## GaBAsSb [No. 160]
DFT-r2SCAN results
lowest optical phonon frequency at Γ (imaginary shown as negative): 76.48 cm^-1

## 3C-silver, +4.5% shear strain between [110] and [001]
SCC-DFTB (tight binding) results
near-Fermi-level density of states (DOS, window half-width ≈ 0.2 eV): 0.334 states/eV per atom
⟨vF⟩: 11.71 10⁵ m/s
E_strained − E_unstrained: 1.077 meV per atom
stress in shear: 0.852 GPa

## rock-salt lead sulfide, at 2 GPa
DFT-PBEsol results
lattice parameter a: 5.837 Å
ρ_calc: 7.989 g/cc
nearest-neighbor distance averaged over all atoms: 2.919 Å
shortest bond length from S to its first coordination sphere: 2.919 Å
first-shell S bond distance (max.): 2.919 Å
volume change: -3.040 %
measured: PbS (cubic, Fm-3m) at ambient pressure: a = 5.936 Å (299 K); PbS (galena, Fm-3m) at ambient pressure: density = 7.58 g/cm³

## zinc oxide [No. 216], +1.2% uniaxial strain along [110]
Tersoff (force field) results
volume per atom: 11.8 Å³/atom
measured: unstrained ZnO (P63mc): volume = 11.90 Å³/atom (293 K, diffraction)

## TiNbC2 [No. 123]
DFT-PBEsol results
formation energy: -0.81 eV/atom

## zinc-blende ZnSe, +2% biaxial strain in the (001) plane, other dimensions held
DFT-PBE results
calculated smallest direct gap: 0.947 eV
measured: unstrained ZnSe (F-43m): band gap = 2.7 eV (bulk)

## 2H-LiNbS2 [P63/mmc], -1.5% uniaxial strain along [0001], other dimensions held
DFT-HSE06 results
calculated smallest direct gap: 2.177 eV

## KLiTe [P4/nmm], +2% uniaxial strain along [001]
PET-OMat-S (machine-learned potential) results
average lattice thermal conductivity at room temperature: 1.700 W/m·K
lattice thermal conductivity perpendicular to the c axis at room temperature: 2.026 W/m·K
lattice thermal conductivity κL along c at room temperature: 1.048 W/m·K
isotropic average of the lattice thermal conductivity tensor at room temperature in the absence of isotopic disorder: 1.745 W/m·K

## NbRuRhAl [No. 99]
PET-OMat-S (machine-learned potential) results
C44: 89.90 GPa
Poisson's ratio from the Hill-averaged bulk and shear moduli: 0.343
vL (polycrystal): 5.781 km s⁻¹
aggregate shear-wave velocity VS: 2.829 km s⁻¹
ΘD (elastic): 384.6 K

## rutile-type silica, at 8 GPa
GW (G₀W₀@PBEsol) results
calculated band-gap energy: 8.72 eV
measured: SiO2 (P42/mnm) at ambient pressure: optical gap = 8.75 eV (single crystal, 290 K, optical absorption threshold)

## β-brass (CuZn) [No. 221], -2% biaxial strain in the (111) plane
DFT-PBEsol results
volume per atom: 12.0 Å³/atom
measured: unstrained CuZn (Pm-3m): volume = 12.77 Å³/atom (diffraction)

## zinc-blende gallium phosphide, -1.6% biaxial strain in the (001) plane
GFN1-xTB (tight binding) results
E_strained − E_unstrained: 3.982 meV per atom
avg. in-plane stress (+ = tension): -1.812 GPa